Calculated properties

| Compound | Symmetry | System | Functional | Remark | Result | observed |
|---|---|---|---|---|---|---|
| Ca2HfTaN4 | P2/m | - | HSE | - | volume per atom 12.4 Å3/atom | - |
| hafnium tin sulfide HfSnS4 | P3m1, #156 | uniaxial strain ∥ [1-100]: +3% | HSE06+D3 | - | cell length a 3.709 Å; cell length c 12.09 Å; volumetric mass density 4.995 g/cm^3; average distance from each atom to its closest neighbor 2.542 Å; shortest S nearest-neighbour distance 2.536 Å; maximum first-shell S–neighbour separation r_max 2.597 Å | - |
| Ta2Si (ditantalum silicide) | P-3m1, #164 | (10-10)-plane biaxial strain: -2% | MACE-MPA-0 (machine-learned potential) | without LO-TO splitting | maximum zone-center phonon frequency (no LO-TO splitting) 389 cm-1 | - |
| La-Ag-Au compound La2AgAu | Amm2, #38 | - | r²SCAN | - | volumetric mass density 8.585 g/cm^3; average distance from each atom to its closest neighbor 3.146 Å; cell length a 4.868 Å; b lattice parameter 3.995 Å; cell length c 11.59 Å; mean Ag-site bond distance (CN = 9) 3.191 Å | - |
| Sr-Sc-Zn compound SrScZn4 | Pmmm, #47 | - | r²SCAN | - | ΔHf -0.24 eV/atom | - |
| SrAuP | P63/mmc | - | HISS | - | computed energy gap 0.16 eV | - |
| Li2O | Pnma | +2.4% biaxial strain in the (001) plane | HSE06+BSE | - | electron–hole binding energy of the lowest direct excitonic state 0.925 eV; energy of the lowest optically active exciton 6.316 eV; n(589 nm) with excitonic effects 1.816 | unstrained Li2O (Fm-3m): refractive index = 1.644 (at 589 nm, handbook value) |
| V-Ru-Co-Pt compound V2Ru2Co3Pt | Fmmm, #69 | - | HSE | - | ΔHf 0.03 eV/atom | - |
| gold copper gallium oxide AuCuGa2O4 | P-6m2, #187 | 8 GPa | HSE | - | volume per atom 11.0 Å3/atom | - |
| magnesium sulfide MgS2 | Pa-3, #205 | (001)-plane biaxial strain: +2% | r²SCAN | - | volume per atom 19.4 Å3/atom | - |
| aluminum indium tin sulfide AlIn3Sn2S2 | C2, #5 | - | MACE-MPA-0 (machine-learned potential) | - | K0 46 GPa | - |
| beryllium zinc telluride BeZn3Te4 | I-42m, #121 | (001)-plane biaxial strain: +2% | r²SCAN | - | total energy per atom referenced to zero strain 4.973 meV/atom; mean biaxial stress (tension positive) 1.440 GPa | - |
| β-cristobalite silicon(IV) oxide | I-42d, #122 | - | PET-OMAD-S (machine-learned potential) | - | mean phonon thermal conductivity κph at a temperature of 300 K 8.376 W/m·K; phonon thermal conductivity κph in the plane normal to c at 300 K 8.606 W/m·K; lattice thermal conductivity in the c direction at 300 K 7.916 W/m·K; directionally averaged lattice thermal conductivity at 300 K without isotope scattering 8.388 W/m·K | SiO2 (amorphous, fused silica (transparent)): thermal conductivity = 1.38 W/(m K); SiO2 (phase not stated): thermal conductivity = 6.21 W/(m K) (single crystal, in the basal plane, 300 K); SiO2 (α): thermal conductivity = 12 W/(m K) (along c, 300 K) |
| SnSi4C | Imm2, #44 | 8 GPa | r²SCAN | without LO-TO splitting | maximum zone-center phonon frequency (no LO-TO splitting) 602 cm-1 | - |
| lithium iridium telluride LiIrTe2 | P63/mmc, #194 | - | PBEsol+SOC | doubtful: it includes the strain energy of another functional's geometry | ΔHf -0.34 eV/atom | - |
| Cr3Sr2As2O2 | I-4m2, #119 | (001)-plane biaxial strain: -3% | PBEsol+SOC | - | magnetic moment 0.39 Bohr magnetons per atom | - |
| GaAlIn2SbAs3 | Cm, #8 | - | HSEsol+SOC | - | computed energy gap 0.45 eV | - |
| Ga2Al3Sb2As3 | Cm, #8 | (001)-plane biaxial strain: -0.5% | GGA-PBEsol | - | computed direct gap Eg,dir 0.951 eV | - |
| RhB (rhodium monoboride) | Immm, #71 | - | PBEsol+DMFT | - | computed energy gap 0.00 eV | - |
| beta-manganese monoboride | - | - | r²SCAN | - | density of states N(E) averaged over approximately EF ± 0.2 eV 0.213 states/eV per atom; DOS spin polarization near EF -21.42 %; largest local magnetic moment (spin contribution) 2.226 μ_B | - |
| LaInO3 (lanthanum indium oxide) | P63/mmc, #194 | uniaxial strain ∥ [11-20]: -2% | DD-PBE0 | - | computed direct gap Eg,dir 4.586 eV | - |
| ordered ZrS1.5Te0.5 | Pmn21, #31 | - | HSE | - | computed energy gap 0.38 eV | - |
| InHOSe | P21/m, #11 | - | MACE-MPA-0+D3(BJ) (machine-learned potential) | - | ΔHf -1.06 eV/atom | - |
| Mg-Fe-Pt compound MgFePt2 | P4/mmm, #123 | (001)-plane biaxial strain: +0.5% | EAM (force field) | doubtful: it relaxed to a cell whose proportions differ from the given one's by over 8% | volume per atom 15.2 Å3/atom | - |